{"compound": "In3Al3P4As2", "space_group": "Cm", "system": "+1.6% biaxial strain in the (010) plane, other dimensions held", "method": "HSE06@PBE", "computed band gap [eV]": 1.90}
{"compound": "PtS4Sn", "space_group": "P-3m1", "method": "LDA", "mean electron mass [electron masses]": 0.40}
{"compound": "ordered HgTe0.75Se0.25", "space_group": "P-43m", "method": "LDA", "remark": "without LO-TO splitting", "top optical phonon [cm⁻¹]": 158}
{"compound": "AlN3Sc2", "space_group": "Immm", "method": "PBE", "remark": "doubtful", "mean electron mass [electron masses]": 0.32}
{"compound": "GaGe2SbTe5", "space_group": "P3m1", "method": "vdW-DF-C09", "density of states within about 0.2 eV of the Fermi level [states/eV per atom]": 0.283}
{"compound": "wurtzite MgSe", "space_group": "P6_3mc", "system": "+1.5% biaxial strain in the (11-20) plane", "method": "PBEsol", "energy relative to the unstrained cell [meV/atom]": 2.190, "mean in-plane stress, positive in tension [GPa]": 0.990}
{"compound": "C10HfSi8Zr", "space_group": "Cm", "method": "PBE", "hole mass (harmonic mean over directions) [m_e]": 0.735}
{"compound": "Al2GaInO6", "space_group": "R3", "system": "R3 order with 88% unlike pairs", "method": "PBEsol", "energy relative to the R3 order with 25% unlike pairs [meV/atom]": 11.79}
{"compound": "Ba3HfO9Pb2", "space_group": "P4/mmm", "method": "PBE", "remark": "doubtful", "density of states within about 0.4 eV of the Fermi level [states/eV per atom]": 0.071}
{"compound": "ZnSiN2", "space_group": "R3m", "system": "-0.8% biaxial strain in the (0001) plane", "method": "PET-OMAD-S (machine-learned potential)", "volume [Å³ per atom]": 10.3}
{"compound": "ZrNbO4", "space_group": "P4/mmm", "method": "PBE", "lattice constant a [Å]": 3.588, "lattice constant c [Å]": 5.028, "density [g/cm³]": 6.366, "mean distance to the nearest neighbour [Å]": 2.181, "shortest distance from O to its first shell of neighbours [Å]": 2.175, "longest distance from O to its first shell of neighbours [Å]": 2.567}
{"compound": "GaInO3", "space_group": "R32", "system": "+0.75% uniaxial strain along [0001]", "method": "r2SCAN", "volume [Å³ per atom]": 11.3, "expt.": "unstrained GaInO3 (P63/mmc): volume 11.42 Å³/atom (diffraction)"}
{"compound": "rocksalt GaN", "method": "LDA", "computed band gap [eV]": 0.27, "expt.": "GaN (wurtzite, P63mc): band gap 3.42 eV"}
{"compound": "BiMn2O6Sb", "space_group": "R3", "method": "PBE+U", "net moment [μB per atom]": 0.80}
{"compound": "TaNb2CN2", "space_group": "P-6m2", "method": "PBE", "density of states within about 0.2 eV of the Fermi level [states/eV per atom]": 0.423}
{"compound": "NbO5W", "space_group": "Amm2", "method": "LDA", "energy of formation [eV per atom]": -2.84}
{"compound": "SnS2", "system": "sheet", "method": "HSE06", "computed band gap [eV]": 2.37}
{"compound": "La2GaAlO6", "space_group": "P4/mcc", "method": "PBE+D3(BJ)", "remark": "doubtful: it includes the strain energy of another functional's geometry", "energy of formation [eV per atom]": -3.13}
{"compound": "Mg4GeSiO8", "space_group": "P3m1", "system": "+0.8% uniaxial strain along [0001]", "method": "rev-vdW-DF2", "mean electron mass [electron masses]": 0.40}
{"compound": "ordered AlP0.75As0.25", "space_group": "R3m", "method": "BLYP", "elastic constant C13 [GPa]": 30.58, "elastic constant C33 [GPa]": 149.2, "elastic constant C44 [GPa]": 41.93, "Poisson's ratio (Hill average)": 0.226, "Vickers hardness (empirical estimate) [GPa]": 7.091, "longitudinal speed of sound in a polycrystal [km/s]": 7.237}
{"compound": "K2NbO6Ta", "space_group": "Fm-3m", "method": "PBE", "lattice constant a [Å]": 8.051, "density [g/cm³]": 5.702, "mean distance to the nearest neighbour [Å]": 2.179}
{"compound": "ReS8TaW2", "space_group": "P2/m", "method": "rev-vdW-DF2", "energy of formation [eV per atom]": -0.72}
{"compound": "BrO3Rb", "space_group": "R3m", "system": "on the lattice of CsO3Br", "method": "GW (G0W0 from PBE)", "computed smallest direct gap [eV]": 6.744}
{"compound": "Co2GdGeSi", "space_group": "I4mm", "method": "MACE-MPA-0 (machine-learned potential)", "remark": "without LO-TO splitting", "top optical phonon [cm⁻¹]": 355}
{"compound": "AlNb", "space_group": "P4/mmm", "system": "on the lattice of AlMn", "method": "PET-OMat-S (machine-learned potential)", "bulk modulus [GPa]": 344}
{"compound": "rutile GeO2", "space_group": "P4_2/mnm", "system": "+2% biaxial strain in the (100) plane", "method": "r2SCAN", "volume [Å³ per atom]": 9.5, "expt.": "unstrained GeO2 (P42/mnm): volume 9.26 Å³/atom (diffraction)"}
{"compound": "α-MnO4S", "system": "-0.75% biaxial strain in the (100) plane", "method": "PBE", "volume [Å³ per atom]": 12.4, "expt.": "unstrained MnO4S (Cmcm): volume 12.09 Å³/atom (diffraction)"}
{"compound": "PbSiSn2", "space_group": "P-4m2", "method": "LDA", "lowest optical phonon at the zone centre (negative if imaginary) [cm⁻¹]": 42.93}
{"compound": "Al2In3N6Sc", "space_group": "P3m1", "method": "PET-OMAD-S (machine-learned potential)", "volume [Å³ per atom]": 13.6}
{"compound": "ordered Mg0.5Zn0.5O", "space_group": "P3m1", "system": "+1% uniaxial strain along [0001]", "method": "PBEsol", "lattice constant a [Å]": 3.255, "lattice constant c [Å]": 15.57, "density [g/cm³]": 4.243, "mean distance to the nearest neighbour [Å]": 1.975, "shortest distance from Mg to its first shell of neighbours [Å]": 1.963, "longest distance from Mg to its first shell of neighbours [Å]": 1.992}
{"compound": "AlInO3", "space_group": "R3c", "method": "PBE", "mean electron mass [electron masses]": 0.27}
{"compound": "CsCl-type ITl", "space_group": "Pm-3m", "method": "LDA", "bulk modulus [GPa]": 28, "expt.": "ITl (Cmcm): bulk modulus 17.1 GPa"}